Task: estimate the HSE06 hybrid DFT result for Mn₂W in Fd-3m.
Answer: electronic DOS in a window of about ±0.4 eV centered on the Fermi energy 0.830 states/eV per atom

In the lab, undoped MgSiAs2 (I-42d) shows a band gap of 1.83 eV.
Task: estimate the RS-DDH result for a Sc atom occupying a Mg lattice site in chalcopyrite magnesium silicon arsenide (1 in 16) (remark: doubtful: the k-mesh, or the interpolation on it, may be too coarse).
Answer: calculated max. energy gap near EF 1.380 eV and largest atomic spin magnetic moment 0.042 μB

Q: What does r²SCAN+rVV10 give for an Au atom occupying a Co lattice site in Al₉CoMoRu in R3 (1 in 4)?
A: The electronic DOS in a window of about ±0.4 eV centered on the Fermi energy is 0.242 states/eV per atom, the DOS spin polarization near EF is -19.41 %, the total magnetization of the cell is 3.88 μB and the largest atomic spin magnetic moment is 1.289 μB.

Q: What does DFT-LDA give for a neutral Rh-on-Ge antisite defect in Al₄Ge₂RhY in R-3m (32-atom cell)?
A: The electronic DOS in a window of about ±0.4 eV centered on the Fermi energy is 0.322 states/eV per atom.